Computed values

We ran DFT-HSE06 on AlB₂N₃ [I-4m2] (+1.5% biaxial strain parallel to (110)) and found that its calculated band gap is 4.33 eV.
When In₂PbCl₂Br₂ [C2/m] is calculated with M08-HX, the calculated band gap is 4.18 eV.
We ran vdW-DF3-opt2 on VC [Cmcm] (keeping the VB lattice) and found that its calculated band gap is 0.00 eV. Measurements on unstrained VC (NaCl type, Fm-3m) find a band gap of 0 eV (a metal, no gap).
When Sn₂Ge₂Se₃Te [Pm] is calculated with TASK, the calculated band gap is 1.03 eV.
When Ga₄SnSb₂Se [I-42m] is calculated with DFT-PBEsol, the calculated band gap is 0.00 eV.
We ran optB88-vdW on NbZn [P2₁/m] (keeping the MoZn lattice) and found that its calculated band gap is 0.00 eV.
We ran BLYP+D3(BJ)+SOC on ordered GaP₀.₆Sb₀.₄ [R3m] (keeping the In₅P₃Sb₂ lattice) and found that its calculated band gap is 0.00 eV.
When YRu [P6₃/mmc] is calculated with HSE03, the calculated band gap is 0.00 eV.
When RbNaTeBr₆ [P312] is calculated with DD-RSH-CAM, the calculated band gap is 4.52 eV.
We ran DFT-HSE06 on NaLiNi₂O₄ [P-1] and found that its calculated band gap is 1.97 eV.
When sphalerite ZnTe (shear strain of +3% between the [110] and [001] directions) is calculated with RS-DDH, the calculated band gap is 2.02 eV. Experiment gives unstrained ZnTe (F-43m) a band gap of 2.26 eV.
We ran HSE06+D3 on YFI2 [P63/mmc] (-3% biaxial strain in the (11-20) plane) and found that its calculated band gap is 3.44 eV.
When SnO [Pmn2₁] (shear strain of +1.5% between the [100] and [010] directions) is calculated with DFT (LDA), the calculated band gap is 1.22 eV. In the lab, unstrained SnO (P4/nmm) shows a band gap of 0.7 eV.
When ZnAlAsSe [R3m] is calculated with DFT-HSE06, the calculated band gap is 2.44 eV.
When Cs₂SnCl₄Br₂ [C2/m] is calculated with DFT-HSE06, the calculated band gap is 3.36 eV.
We ran DFT-HSE06 on delafossite AgAlO₂ [R-3m] (-1.5% uniaxial strain parallel to [1-100]) and found that its calculated band gap is 2.74 eV. Measurements on unstrained AgAlO2 (R-3m) find an optical gap of 3.6 eV (powder, diffuse reflectance).
When MgLuAlO₄ [Imma] is calculated with DD-r²SCANH, the calculated band gap is 6.61 eV.
When Cd₆ZnS₇ [R3m] is calculated with r²SCAN0, the calculated band gap is 3.17 eV.
We ran DFT-HSE06 on Ba2STe [R-3m] and found that its calculated band gap is 2.36 eV.
When ordered Ba₀.₅Sr₀.₅O [Pbcm] (SL with (m, n) = (2, 2)) is calculated with DFT (LDA), the calculated band gap is 2.58 eV.
We ran DFT-HSE06 on ZrTiVN₃ [P312] and found that its calculated band gap is 0.00 eV.
When CGe₂Si₅ [I-42m] is calculated with DFT-HSE06, the calculated band gap is 0.74 eV.
We ran DD-RSH-CAM on InAl₅N₆ [P31m] (keeping the GaAl₅N₆ lattice) and found that its calculated band gap is 5.46 eV.
We ran HSE12s on CdPbSe₂ [Pmc2₁] and found that its calculated band gap is 1.97 eV.
We ran DFT (LDA) on PtAl3 [Pmmn] and found that its calculated band gap is 0.00 eV.
We ran HSE12 on Be₅Pt [F-43m] ((001) biaxial strain, ε∥ = -3.6%, ε⊥ = 0) and found that its calculated band gap is 0.46 eV.
When LiCo₂GaO₄ [I-42m] is calculated with mBJ (remark: not the ground state), the calculated band gap is 2.87 eV.
When ZrAuCl6 [P-1] (-1% biaxial strain in the (010) plane) is calculated with r²SCAN+D3(BJ), the calculated band gap is 0.00 eV.
We ran DFT-r2SCAN on SrSnO3 [C2/m] and found that its calculated band gap is 2.95 eV. Measurements on SrSnO3 (Pnma) find an optical gap of 3.88 eV (298 K, direct allowed, undoped sample, UV-visible absorption).
When HfTi₃Si₂C₆ [P3m1] (-0.75% biaxial strain parallel to (0001)) is calculated with DFT-r2SCAN, the calculated band gap is 0.93 eV.
We ran DFT-PBEsol on SrHgSn [P6₃mc] and found that its calculated band gap is 0.00 eV.
We ran DFT-HSE06 on CdAlSiN₃ [P2₁] and found that its calculated band gap is 3.27 eV.